Computed values

formula  space group  case  functional  remark  result  expt.
AlRh  C2/m, #12  -  PBEsol  -  computed bandgap energy 0.0 eV  -
Ag2RuBr6  R-3  -  optPBE-vdW  -  E$_{form}$ -0.6 eV atom⁻¹  -
Ag$_3$P$_{11}$  Cm, #8  ε$_{biax}$ = -1% in the (100) plane  PBEsol+D3  -  computed bandgap energy 0.7 eV  -
titanite-type CaSi$_2$O$_5$  -  -  vdW-DF-cx  doubtful: it includes the strain energy of another functional's geometry  E$_{form}$ -3.2 eV atom⁻¹  CaSi2O5 (P-1): formation enthalpy = -2483 kJ/mol (by high-temperature oxide melt calorimetry)